compound  symmetry  method  energy of formation [eV/atom]  experiment
Gd2PtAl4Si2  I4/mmm, No. 139  r2SCAN  -0.8  -
LaTiTa5Mo3  P4/nmm, No. 129  r2SCAN  -0.1  -
NaScPd2  Fm-3m, No. 225  PBE  -0.5  -
BaMo2As2  P-3m1, No. 164  r2SCAN  -0.4  -
HfPd  Pmma  r²SCAN+rVV10  -0.6  HfPd (Cmcm): formation enthalpy = -134.8 kJ/mol (high-temperature mixing calorimetry at 1400 K)
Rb2P2S6  Immm, No. 71  r²SCAN+rVV10  -0.8  -
HfTaAl4  P63mc  r2SCAN  -0.4  -
LuPt3B  P4mm, No. 99  r2SCAN  -1.0  -